Formula; Symmetry; System; Theory; Remark; Calculated min. direct gap [eV]; observed
h-BN; -; initial space group P63/mmc; DFT (LDA); -; 3.424; BN (hexagonal layered, P63/mmc): smallest direct gap = 6.36 eV (film, 300 K, photocurrent excitation spectroscopy)
H₂Se; P4₂nm, #102; -; DFT (LDA); -; 3.211; -
B20 RuSi; -; -; GW (G0W0 from PBE); doubtful: the step to a band edge, which was taken from another method's bands, may not hold here; 0.424; band gap = 0.26 eV (electrical transport)
Cu₂O; Pn-3m, #224; -; rSCAN; -; 0.752; band gap = 2.1 eV (direct)
cubic LaAlO3; Pm-3m; -; DFT-PBEsol; -; 3.536; LaAlO3 (perovskite, R-3c): band gap = 5.6 eV
LuAlO₃; P3m1, #156; -; GW (G0W0 from PBE); doubtful; 1.841; -
SnPbBr4; P2/m; -; rev-vdW-DF2; -; 2.101; -
zinc blende CdS; -; shear strain of +1.5% between the [001] and [110] directions; PBE+D3; -; 1.240; unstrained CdS (sphalerite, F-43m): band gap = 2.42 eV (298 K)
ScAl3O6; R3; -; DFT-HSE06; -; 7.214; -
TaLuO₄; P2/c, #13; -; DFT-PBE; -; 4.357; -
Mo₂W₂Se₃STe₄; -; nanosheet; HSE06@PBE; -; 1.743; -
SnSi₃O₈; Immm, #71; under biaxial strain of +3% in the (010) plane, other dimensions fixed; DFT-PBE; -; 2.450; -
Sn₂SSe; P2₁/m, #11; -; TASK; -; 1.638; -
Hf₄PbSrBa₂O₁₂; I4/mmm, #139; -1.6% axial strain in the [100] direction; HSE06@PBE; -; 5.490; -
Ga₄TeSe₂S; -; nanosheet; DFT-r2SCAN; -; 2.047; -
Be2InN2Cl; P-6m2; -; GW (G0W0 from LDA); -; 2.510; -